First-principles data

At the DFT-PBE level, cubic Al3GaP4 (space group No. 215) (-0.8% (111) biaxial strain) shows a V/N of 20.6 Å3/atom.
According to PET-OMat-S (machine-learned potential), tetragonal Ba2ZrTiO6 (space group No. 123) (-1.5% (001) biaxial strain) has a V/N of 13.9 Å3/atom.
According to rSCAN, monoclinic RuRhAl2 (space group No. 10) (ordered P2/m structure) (remark: doubtful: it includes the strain energy of another functional's geometry) has an energy relative to the Pm ordering of 3.004 meV per atom.
At the PET-OMat-S (machine-learned potential) level, MgCd3Cu2O6 (space group P3m1) (+1.6% biaxial strain in the (0001) plane, other dimensions held) shows a strain-induced change in total energy of 4.592 meV per atom and a mean biaxial stress (tension positive) of 3.184 GPa.
According to RPBE, tetragonal TaRu (remark: without LO-TO splitting) has a maximum zone-center phonon frequency (no LO-TO splitting) of 144 cm⁻¹.
According to PET-OMat-S (machine-learned potential), orthorhombic Ru3RhCo2Al6 (space group No. 65) has a shear modulus (VRH average) of 111.6 GPa, a Young's modulus E in the Hill approximation of 279.6 GPa, a polycrystalline Poisson's ratio ν (Hill average) of 0.253, a polycrystalline longitudinal sound velocity of 6.781 km/s, an aggregate shear-wave velocity V_S of 3.902 km/s and an elastic-constant Debye temperature T_D of 549.4 K.
According to DFT-PBEsol, orthorhombic TaVRe (space group No. 74) (uniaxial [001] strain of -1%) has a density of states within about 0.2 eV of the Fermi energy of 0.862 states/eV per atom, a strain-induced change in total energy of 0.792 meV per atom and a tension-positive uniaxial stress of -1.845 GPa.
According to DFT-PBEsol, monoclinic Y2GeSiO7 (space group No. 8) (+2% (001) biaxial strain) has a lattice parameter a of 7.053 Å, a b-axis lattice constant of 9.223 Å, a c of 4.744 Å, a mass density of 4.306 g cm⁻³, a mean nearest-neighbor separation of 1.789 Å and a shortest O–neighbor distance in the first coordination shell of 1.647 Å.
At the RPBE level, zinc-blende SnC (space group No. 216) shows a shear modulus (VRH average) of 80.15 GPa, a Young's modulus E in the Hill approximation of 193.1 GPa, an elastic stiffness coefficient c11 of 180.4 GPa, an elastic stiffness coefficient c12 of 73.30 GPa and an elastic stiffness coefficient c44 of 105.0 GPa.
At the DFT-r2SCAN level, monoclinic Cu2Cr2V2O11 (space group No. 12) shows a magnetic moment per atom of 0.12 μB/atom.
According to CHGNet 0.3.0 (machine-learned potential), monoclinic Hf2TiTaO8 (space group No. 3) (remark: without LO-TO splitting) has a maximum zone-center phonon frequency (no LO-TO splitting) of 694 cm⁻¹.
According to PBE+D3(BJ), orthorhombic tridymite (SiO2) (space group No. 20) (+1% (001) biaxial strain) has a V/N of 13.7 Å3/atom. Experimentally, unstrained SiO2 (C2221) has a volume of 15.08 Å³/atom (diffraction).
At the GW (G0W0@PBE) level, SnGe2S3 (space group Cm) (remark: doubtful: the gap is so narrow that the bands may be crossed or inverted) shows a calculated smallest valence-to-conduction band gap at the same k-point of 0.091 eV.
At the DFT (LDA) level, orthorhombic BiVTe4 (space group No. 31) shows a calculated bandgap energy of 0.00 eV.
According to SevenNet-0 (machine-learned potential), orthorhombic BaGdSi4 (space group No. 71) (+2% (010) biaxial strain) has a strain-induced change in total energy of 4.130 meV per atom and a mean biaxial stress (tension positive) of 1.415 GPa.
According to PET-OMat-S (machine-learned potential), cristobalite-type BPO4 (space group No. 82) has a shear modulus (VRH average) of 68.00 GPa, a Young's modulus E in the Hill approximation of 148.2 GPa, an elastic stiffness coefficient c11 of 154.4 GPa, an elastic stiffness coefficient c12 of -38.47 GPa, an elastic stiffness coefficient c13 of 44.85 GPa and an elastic stiffness coefficient c33 of 163.1 GPa.